hexagonal CaNi$_5$ (space group P6/mmm) was studied in r²SCAN+rVV10, where its width of the hyperbolic range of photon energy equals 0.00 eV, its chroma C* equals 5, its lightness L* equals 82, its redness a* equals 0.00, its yellowness b* equals 5 and its least plasma energy over polarisations equals 4.28 eV.
Within AMSET without the carriers' screening of phonons (r²SCAN's bands fitted to HSE06's, with spin-orbit coupling), trigonal Pb$_2$Sb$_2$Te$_4$S (space group P-3m1) is found to have a mobility of electrons at 600 K by AMSET of 117 cm²/(V s), a peak power factor with electrons at 600 K by AMSET of 37.8 μW/(cm K²), a Seebeck coefficient with 10¹⁹ electrons per cm³ at 600 K by AMSET of -291 μV/K, a peak figure of merit with electrons at 600 K for an assumed lattice of 0.91, a mobility of electrons at 600 K by AMSET along the second-best axis of 154 cm²/(V s) and a rate at which polar phonons scatter electrons in the pure crystal at 600 K of 71.0 per ps.
Within r²SCAN+U, K4CuTeO6 (space group P-1) (remark: with a line 89% as strong at 361 cm⁻¹) is found to have a frequency of the strongest infrared line of 416 cm⁻¹.
Within Boltzmann equation in r²SCAN, Al2(SeO4)3 (space group R-3) is found to have a share of the lattice thermal conductivity that is tunnelling between modes at 300 K by the Boltzmann equation in r2SCAN of 27.00 %, a ratio of the best direction's lattice thermal conductivity to the worst's at 300 K by the Boltzmann equation in r2SCAN of 1.23, a lattice thermal conductivity in r2SCAN at 300 K in the worst direction of 2.10 W/(m K), a mean width of the phonons, as a share of their frequency, at 300 K by the Boltzmann equation in r2SCAN of 2.70 % and a mean lattice thermal conductivity at 300 K by the Boltzmann equation in r2SCAN of 2.38 W/(m K).
Within strained cells' stresses (r²SCAN), rhombohedral Ca$_4$PdO$_6$ (space group R-3c) is found to have a longitudinal modulus, as AMSET was given it of 199 GPa.
MnFe7 (space group Pmmm) was studied in r2SCAN, where its net moment equals 2.79 μB per atom.
Within PBE0, tetragonal NaErF$_4$ (space group I4$_1$/amd) (remark: 4f moments left out) is found to have a net moment of 0.00 μB per atom.
thortveitite-type Er$_2$Si$_2$O$_7$ (temperature: 300) was studied in HSE06, where its lattice thermal conductivity along c at 300 K by the Boltzmann equation in HSE06 equals 9.38 W/(m K). As measured, it has a thermal conductivity of 4.6 W/(m K) (polycrystal, 295 K, steady-state thermoreflectance).
tetragonal ZrSiTe (space group P4/nmm) was studied in LDA, where its shear modulus equals 58 GPa and its Young's modulus equals 140 GPa.
cubic Sr$_6$BiO$_8$ (space group Fm-3m) was studied in r2SCAN (remark: the magnetic order is undecided), where its net moment equals 0.04 μB per atom.
Within r²SCAN+rVV10, monoclinic ordered ZrSe$_{0.5}$S$_{2.5}$ (space group Pm) is found to have a bulk modulus of 41 GPa.
Within r2SCAN, the (211) surface plane of cubic Hf$_2$MnIr (space group Fm-3m) (spin polarization neglected) is found to have a surface energy of 2.83 J/m².